Simulation summary

* Al₂SeS, isolated sheet: DFT (PBE) ionization potential 6.0 eV
* Al₃B₅N₈ (space group Cm, No. 8), C_N (site 4 of 6), sublattice concentration 1/16: DFT-LDA (remark: doubtful: it includes the strain energy of another functional's geometry) ΔE_sub 4.9 eV
* ZrTiO4 (space group I-4m2), (100) surface, 5.8 Å film: hybrid DFT (HSE06) calculated minimum vertical band gap 4.458 eV [experimental value: bulk ZrTiO4 (alloy, Pbcn): band gap 3.65 eV (diffuse reflectance at room temperature)]
* CoPtCu (space group P3m1): DFT (PBEsol) total magnetic moment per atom 0.6 Bohr magnetons per atom
* Nb₆AlGa (space group Pm-3, No. 200), Zn_Ga, sublattice concentration 1/4: DFT (r2SCAN) ΔE_sub 0.9 eV
* MgCdZn₂S₄ (11-20) surface (space group P3m1, No. 156), slab thickness = 3.9 Å: DFT (r2SCAN) ionization potential 6.5 eV
* L10 NiPt (space group P4/mmm): DFT (PBE) mean atomic volume 13 A^3/atom
* alpha-SnO (space group P4/nmm): rev-vdW-DF2 unit-cell parameter a 3.846 angstrom, length of lattice vector c 4.845 angstrom, density ρ 6.243 g/cm^3, average nearest-neighbour interatomic distance 2.246 angstrom, mean interlayer d-spacing 4.845 angstrom [experimental value: a = 3.81 Å (tP4), density 6.45 g/cm³ (tP4)]
* Li2Al2Si3GeO12 (space group P1): PBE+D3(BJ) calculated energy band gap 4.5 eV
* Sn₂GeSSe₅ (space group Cm, No. 8), isolated sheet, 2L: DFT-LDA (remark: doubtful) ionization potential 6.1 eV
* Cd2SSe (space group P63mc), (10-10) surface, 7.3 Å film: DFT (PBEsol) E_vac − E_CBM 4.6 eV
* TaTi₃ (space group Fm-3m, No. 225): DFT-LDA density of states N(E) averaged over approximately EF ± 0.4 eV 1.998 states/eV per atom, maximum atom-resolved spin moment 0.000 μB
* Al₈As₂PN₅ (space group P1, No. 1), closely spaced impurity pair: DFT (PBE) calculated energy gap between occupied and unoccupied states 0.000 eV
* Ta₂NbCN₂ (space group Amm2, No. 38): LAK density of states N(E) averaged over approximately EF ± 0.4 eV 0.212 states/eV per atom
* rhombohedral Al₄C₃ (11-20) surface, slab thickness = 5.0 Å: B3LYP calculated minimum vertical band gap 1.548 eV
* CdHgSSe (space group R3m, No. 160): DFT (r2SCAN) calculated energy band gap 0.2 eV
* B11 ZrAg: DFT (PBEsol) formation energy from the elements -0.2 eV/atom
* NbNiSi (space group F-43m): DFT (PBEsol) (remark: doubtful) density of states N(E) averaged over approximately EF ± 0.4 eV 0.829 states/eV per atom
* RuAl (space group P4/mmm, No. 123), neutral V_Ru, (001) biaxial strain ε = -2.4%, 32-atom cell, Al-rich limit: DFT (PBE) (remark: doubtful: it includes the strain energy of another functional's geometry) energy of formation 0.2 eV
* TaNO (001) surface (space group C2/m, No. 12), slab thickness = 19.2 Å: DFT (PBEsol) ionization potential 6.1 eV
* Al₃P₂As (100) surface (space group I-4m2, No. 119), slab thickness = 9.9 Å: DFT (PBE) E_vac − E_CBM 4.6 eV
* GeCrTe₃ (space group R-3, No. 148), isolated sheet, 2L: WC total magnetic moment per atom 0.6 Bohr magnetons per atom
* CdZnNb₂O₇ (space group C2, No. 5): PET-OMat-S (machine-learned potential) mean atomic volume 15 A^3/atom
* Ge4S2SeTe (space group Pm), sheet, 1 layer: rev-vdW-DF2 ionization potential 4.7 eV
* InAl₂N₂P (space group P3m1, No. 156): PET-MAD-S 1.6 (machine-learned potential) formation energy from the elements -0.6 eV/atom
* ZrRuSi2 (space group Pmc21): DFT (r2SCAN) density of states N(E) averaged over approximately EF ± 0.2 eV 0.433 states/eV per atom
* Gd3Sc4InO12 (space group P3m1): DFT (PBE) formation energy from the elements -3.1 eV/atom
* Ta (space group Im-3m, No. 229): DFT (PBE) mean atomic volume 18 A^3/atom [experimental value: volume 18.06 Å³/atom (diffraction)]
* BaTeO₄ (space group I4₁/a, No. 88): SevenNet-0 (machine-learned potential) VRH shear modulus G 19.56 GPa, E_VRH 52.14 GPa, C11 80.66 GPa, C12 48.30 GPa, C13 37.40 GPa, C33 66.47 GPa
* W2MoS6 (space group Cm), sheet, 2 layers: HSE06@PBE calculated minimum vertical band gap 2.294 eV
* PtNiCuAl₃ (space group R3m, No. 160), Pb_Pt, x_Pb = 25%: DFT (r2SCAN) density of states N(E) averaged over approximately EF ± 0.4 eV 0.451 states/eV per atom
* MoW2N3 (space group R32), C substituting for N, 1 in 12: DFT (PBE) ΔE_sub -0.5 eV